According to MEAM (force field), TiN (uniaxially strained by +2% along [001], zero transverse strain) has an energy difference ΔE with respect to the unstrained lattice of 7.336 meV/atom and a σ_uniaxial (tensile > 0) of 11.90 GPa. According to r2SCAN meta-GGA, WP (space group P-6m2) (on the lattice of NbP) has a DOS near E_F (about ±0.2 eV) of 0.418 states/eV per atom and a mean Fermi speed of 6.280 10⁵ m/s. At the DFT (PBE) level, a nanosheet of Bi2SbAsSe3Te3 (remark: doubtful) shows an EA of 4.70 eV. At the HSE06@PBE level, CdZnSi2O6 (space group R3) shows a calculated direct band gap of 4.900 eV. At the r²SCAN+D3(BJ) level, Al3As2Sb (space group P3m1) ((0001) biaxial strain, ε = +1%) shows an atomic volume of 25.0 Å³ per atom. According to PET-OMAD-S (machine-learned potential), Ir3AgCu4Al8 (space group Cm) ((100) biaxial strain, ε = -1%) has an atomic volume of 14.5 Å³ per atom. According to DFT (PBEsol), Rb2BaMgP2O8 (space group P-3m1) (remark: without LO-TO splitting) has a top zone-centre optical mode of 1079 cm-1. According to revPBE, CuZr (space group Pm-3m) (+1% uniaxial strain along [110], other dimensions held) has a DOS near E_F (about ±0.2 eV) of 1.413 states/eV per atom and a mean Fermi speed of 2.904 10⁵ m/s. When SnO2 (cassiterite, P42/mnm) is measured, the static permittivity is 14 (natural mineral grains). At the DFT (PBEsol) level, SnO2 (space group I-42d) shows a static dielectric constant κ of 5.9. According to DFT (PBEsol), Ge2SiN4 (space group Cc) has a polycrystalline transverse sound velocity of 4.721 km/s and a θ_D^el of 710.1 K. Measurements on Cu2ZnSnS4 (I-4) find a volume of 20.02 Å³/atom (293 K, diffraction). At the PET-OMat-S (machine-learned potential) level, Cu2ZnSnS4 (space group I-4) shows an atomic volume of 20.3 Å³ per atom. According to PET-MAD-S 1.6 (machine-learned potential), HfV4C3 (space group P63/mmc) has an atomic volume of 11.2 Å³ per atom.